Within GLLB-SC, ordered Mg₀.₅Cd₀.₅Te (R3m) (-2% (0001) biaxial strain) is found to have an orientationally averaged effective hole mass (harmonic average) of 0.315 m0.
Within PBE, HfSn₃S₈ (R3̄m) (in the TiSn₃S₈ lattice) is found to have a ⟨d_NN⟩ of 2.573 Å and an avg. NN distance at the Hf site (6 neighbors) of 2.558 Å.
pseudobrookite-type magnesium dititanate (+1.5% (001) biaxial strain) was studied in GFN1-xTB (tight binding), where its calculated band-gap energy equals 1.8 eV. As measured, unstrained MgTi2O5 (Cmcm) has a band gap of 3.6 eV (298 K).
alpha-germanium(II) telluride (under biaxial strain of +2.25% in the (0001) plane, other dimensions fixed) was studied in LDA (remark: without LO-TO splitting), where its ω_max(Γ) equals 115 1/cm. In experiments on unstrained GeTe (R3m), the highest zone-centre phonon is 123 cm⁻¹ (Raman).